## Hf2ON2 (P1)
DFT-r2SCAN results
theoretical least direct gap: 2.44 eV
theoretical band gap with spin-orbit coupling: 2.39 eV

## ScN2H6Br3 (P-1, no. 2)
DFT-HSE06 results
theoretical least direct gap: 4.60 eV
theoretical band gap with spin-orbit coupling: 4.55 eV

## Cu2La2O5 (C2/m, no. 12)
DFT-HSE06 results
theoretical least direct gap: 3.26 eV

## TiSiO4 (F-43m)
DFT-HSE06 results
theoretical least direct gap: 6.10 eV
theoretical band gap with spin-orbit coupling: 5.86 eV

## WCaNa2F8 (Pmmm, no. 47)
DFT-HSE06 results
theoretical least direct gap: 3.29 eV

## Cu3Fe4P6O24 (P-1, no. 2)
DFT-HSE06 results
theoretical least direct gap: 3.54 eV

## RbZn2SbH2 (Cmcm)
DFT-HSE06 results
theoretical least direct gap: 2.43 eV
theoretical band gap with spin-orbit coupling: 2.12 eV
theoretical least direct gap with spin-orbit coupling: 2.37 eV

## ZrGeF6 (Cmme, no. 67)
DFT-HSE06 results
theoretical least direct gap: 5.93 eV
theoretical band gap with spin-orbit coupling: 5.93 eV

## K6H5Cl (C2/m, no. 12)
DFT-HSE06 results
theoretical least direct gap: 4.93 eV
theoretical band gap with spin-orbit coupling: 4.92 eV

## SiO2 (P6322, no. 182)
DFT-HSE06 results
theoretical least direct gap: 7.36 eV
theoretical band gap with spin-orbit coupling: 7.32 eV
experimental value: SiO2 (P42/mnm): optical gap 8.75 eV (single crystal, 290 K, optical absorption threshold); SiO2 (amorphous, fused silica): band gap 9.0 eV (298 K)

## Cu5BiS4 (Pmmn, no. 59)
DFT-HSE06 results
theoretical least direct gap: 0.72 eV
theoretical band gap with spin-orbit coupling: 0.44 eV
theoretical least direct gap with spin-orbit coupling: 0.63 eV

## NbCu3Te2S2 (Cmm2, no. 35)
DFT-HSE06 results
theoretical least direct gap: 2.20 eV
theoretical band gap with spin-orbit coupling: 1.63 eV
theoretical least direct gap with spin-orbit coupling: 2.19 eV

## Tl2RuBr2Cl4 (C2/m)
DFT-HSE06 results
theoretical least direct gap: 1.54 eV

## Fr2PCl5 (I4mm)
DFT-HSE06 results
theoretical least direct gap: 4.11 eV
theoretical band gap with spin-orbit coupling: 3.94 eV
theoretical least direct gap with spin-orbit coupling: 4.11 eV

## NaHSeO4 (P21/c, no. 14)
DFT-r2SCAN results
theoretical least direct gap: 4.54 eV

## C6H4AgNO2 (P21/c, no. 14)
r2SCAN+rVV10 results
theoretical least direct gap: 2.43 eV

## Y(ClO4)3 (P63/m)
DFT-HSE06 results
theoretical least direct gap: 7.34 eV
theoretical band gap with spin-orbit coupling: 7.33 eV

## TaLaO4 (P2/c, no. 13)
DFT-HSE06 results
theoretical least direct gap: 5.83 eV
theoretical band gap with spin-orbit coupling: 5.53 eV
theoretical least direct gap with spin-orbit coupling: 5.80 eV

## CaN4H16B2 (C2/m, no. 12)
DFT-HSE06 results
theoretical least direct gap: 7.32 eV
theoretical band gap with spin-orbit coupling: 7.24 eV

## CuSe2O4As2F12 (C2, no. 5)
DFT-HSE06 results
theoretical least direct gap: 3.99 eV

## NH4HF2 (Pmna, no. 53)
DFT-HSE06 results
theoretical least direct gap: 9.31 eV
theoretical band gap with spin-orbit coupling: 9.29 eV

## Bi2Ag2NaCs3 (Pm, no. 6)
DFT-HSE06 results
theoretical least direct gap: 1.27 eV
theoretical band gap with spin-orbit coupling: 0.80 eV
theoretical least direct gap with spin-orbit coupling: 0.99 eV

## SnBi2Tl2O6 (P-3, no. 147)
DFT-HSE06 results
theoretical least direct gap: 3.15 eV
theoretical band gap with spin-orbit coupling: 2.15 eV
theoretical least direct gap with spin-orbit coupling: 3.05 eV

## HfZnBa2Se5 (Cmc21, no. 36)
DFT-HSE06 results
theoretical least direct gap: 1.55 eV
theoretical band gap with spin-orbit coupling: 1.33 eV
theoretical least direct gap with spin-orbit coupling: 1.43 eV

## AlAsS4 (I222)
DFT-HSE06 results
theoretical least direct gap: 2.99 eV
theoretical band gap with spin-orbit coupling: 2.86 eV

## PaSr3Na2Se6 (C2/m, no. 12)
DFT-HSE06 results
theoretical least direct gap: 2.32 eV

## NiZnMg2O4 (P2/m, no. 10)
DFT-HSE06 results
theoretical least direct gap: 4.88 eV

## Cs2K4Zn2O5 (C2/m)
DFT-HSE06 results
theoretical least direct gap: 3.17 eV
theoretical band gap with spin-orbit coupling: 3.14 eV

## C10H22O2Sn (P-1, no. 2)
DFT-HSE06 results
theoretical least direct gap: 4.41 eV
theoretical band gap with spin-orbit coupling: 4.39 eV
theoretical least direct gap with spin-orbit coupling: 4.39 eV

## AmNaPO4 (P3m1, no. 156)
DFT-HSE06 results
theoretical least direct gap: 1.68 eV

## W2P3O12 (R-3, no. 148)
DFT-HSE06 results
theoretical least direct gap: 1.39 eV

## Li2Ba2CeS5 (C2/m)
DFT-HSE06 results
theoretical least direct gap: 2.36 eV
theoretical band gap with spin-orbit coupling: 2.06 eV
theoretical least direct gap with spin-orbit coupling: 2.25 eV